Simulation summary

With HSEsol, we obtain for tetragonal YPt₃P (No. 99) (-3% isotropic strain within the (001) plane) a calculated band gap Eg of 0.00 eV. Calculations on chalcopyrite ZnGeAs₂ (-3% strain along [100], no Poisson relaxation) with GLLB-SC yield a calculated band gap Eg of 0.60 eV. Measurements on unstrained ZnGeAs2 (I-42d) find a band gap of 1.15 eV. Calculations on rhombohedral Al₃BP₄ (No. 160) with PBE0 yield a calculated band gap Eg of 2.58 eV. Calculations on orthorhombic MoP₂ (No. 36) (+2% isotropic strain within the (100) plane) with DFT-r2SCAN yield a calculated band gap Eg of 0.00 eV. Experiment gives unstrained MoP2 (orthorhombic Cmc21) a band gap of 0 eV (metallic, no gap). Calculations on HfPdAgSn (F-43m) with DFT (LDA) yield a calculated band gap Eg of 0.00 eV. Calculations on orthorhombic CuGaSTe (No. 24) (in the CuAlSTe lattice) with DFT (LDA) yield a calculated band gap Eg of 0.32 eV. With DFT-HSE06, we obtain for K2ZnGeCl6 (R3) (remark: doubtful: two programs disagree under PBEsol) a calculated band gap Eg of 4.86 eV. Calculations on tetragonal CoSi₂ (No. 140) (pressurized to 1.5 GPa) with DFT-HSE06 yield a calculated band gap Eg of 0.00 eV. With MN12-L, we obtain for cubic GeF₄ (No. 217) (pressurized to 6 GPa) a calculated band gap Eg of 6.11 eV. Calculations on cubic CdPb₃S₄ (No. 221) with DFT-HSE06 yield a calculated band gap Eg of 0.00 eV. With mBJ, we obtain for MgZnSe2 (R-3m) (-2.4% biaxial strain in the (10-10) plane) a calculated band gap Eg of 1.39 eV. Calculations on monoclinic Li₂MgI₄ (No. 12) with LC-ωPBE yield a calculated band gap Eg of 9.02 eV. Calculations on ε-FeSi-type NiSi (under uniaxial strain of -2.4% in the [111] direction) with AM05 yield a calculated band gap Eg of 0.00 eV. In the lab, unstrained NiSi (Pnma) shows a band gap of 0 eV (a metal, no gap). Calculations on beta-cristobalite SiO2 (I-42d) (-2% uniaxial strain along [110]) with DFT-PBEsol yield a calculated band gap Eg of 5.82 eV. When unstrained SiO2 (amorphous) is measured, the band gap is 8.8 eV (photoconductivity threshold taken as the gap). With DFT-r2SCAN, we obtain for monoclinic BaSr₂Pb₃S₆ (No. 12) a calculated band gap Eg of 2.15 eV. With DFT-HSE06, we obtain for BeO (I4/m) a calculated band gap Eg of 8.36 eV. Measurements on BeO (wurtzite, P63mc) find a band gap of 10.6 eV. With HISS, we obtain for Ti2AlN (R3m) a calculated band gap Eg of 0.00 eV. As measured, Ti2AlN (MAX phase, P63/mmc) has a band gap of 0 eV (a metal, no gap). With DFT-HSE06, we obtain for tetragonal TiIrAgAl₆ (No. 99) (in the TiIrCuAl₆ lattice) a calculated band gap Eg of 0.00 eV. With DFT-HSE06, we obtain for trigonal Nb₄CSb₂P (No. 164) (in the Zr₄CSb₂P lattice) a calculated band gap Eg of 0.00 eV. With DFT-HSE06, we obtain for tetragonal ZrRu₂Si₂ (No. 139) (in the ZrNi₂Si₂ lattice) a calculated band gap Eg of 0.00 eV. With DFT-PBEsol, we obtain for SrSiTeO6 (P-6c2) (on the lattice of BaSiTeO6) a calculated band gap Eg of 3.16 eV. Calculations on orthorhombic VPt₃ (No. 69) with DFT-HSE06 yield a calculated band gap Eg of 0.00 eV. Calculations on tetragonal Ba₂Zn (No. 139) with DFT-PBEsol yield a calculated band gap Eg of 0.00 eV. With GW (G₀W₀@HSE06), we obtain for monoclinic CsH₂N (No. 11) a calculated band gap Eg of 4.72 eV. With HSE06+D3, we obtain for tetragonal SiBr₄ (No. 121) (pressurized to 1 GPa) a calculated band gap Eg of 5.42 eV. With AM05, we obtain for AlLa (Pm-3m) a calculated band gap Eg of 0.00 eV. In experiments on AlLa (Cmcm), the band gap is 0 eV (a metal, no gap). Calculations on monoclinic SrCu₂Sn₂ (No. 12) with HSEsol+SOC yield a calculated band gap Eg of 0.00 eV. Calculations on BaSiN2 (I-42d) (+1.6% biaxial strain in the (110) plane) with evGW0@r2SCAN yield a calculated band gap Eg of 3.28 eV. Experiment gives unstrained BaSiN2 (Cmce) a band gap of 4.1 eV (powder, diffuse reflectance). Calculations on cubic Ti₂C with DFT-r2SCAN yield a calculated band gap Eg of 0.00 eV. With DFT-HSE06, we obtain for rhombohedral BaZn₂Si (No. 166) a calculated band gap Eg of 0.00 eV. Calculations on tetragonal BaZnTiSe₄ (No. 125) with DFT (LDA) yield a calculated band gap Eg of 1.53 eV. With HISS, we obtain for orthorhombic TlInZnSiTe₄ (No. 23) (+1.5% strain along [100], no Poisson relaxation) a calculated band gap Eg of 0.73 eV.